Simulation summary

* tantalum tungsten molybdenum nitride TaWMo<sub>2</sub>N<sub>2</sub> (No. 11), +3% uniaxial strain along [100], other dimensions held: SevenNet-0 (machine-learned potential) elastic strain energy 11.12 meV per atom, uniaxial normal stress (compression negative) 9.309 GPa
* 2H-WSSe, +2% biaxial strain in the (0001) plane: HSE06@PBE computed band gap 1.21 eV [measured: WSSe (P3m1): optical gap 1.9 eV (film, 1 layer, 0 K, photoluminescence)]
* As<sub>2</sub>SeTe<sub>2</sub> (No. 160): WC computed direct band gap 0.175 eV
* strontium hafnium zirconium oxide Sr<sub>2</sub>HfZrO<sub>6</sub> (No. 14): DFT-LDA CBM effective mass 0.64 mₑ
* LaLuSe3 (C2/m): GGA-PBEsol E<sub>f</sub> -1.78 eV/atom
* Ta<sub>3</sub>Co<sub>3</sub>Ge<sub>2</sub>Si (No. 174): revTPSS (remark: doubtful: it includes the strain energy of another functional's geometry) E<sub>f</sub> -0.52 eV/atom
* cesium lanthanum sulfide CsLaS<sub>2</sub> (No. 166): GGA-PBEsol (remark: without LO-TO splitting) highest phonon wavenumber at q = 0 (without LO–TO splitting) 239 1/cm
* Al3BiAs2O12 (C2): GGA-PBE E<sub>f</sub> -1.82 eV/atom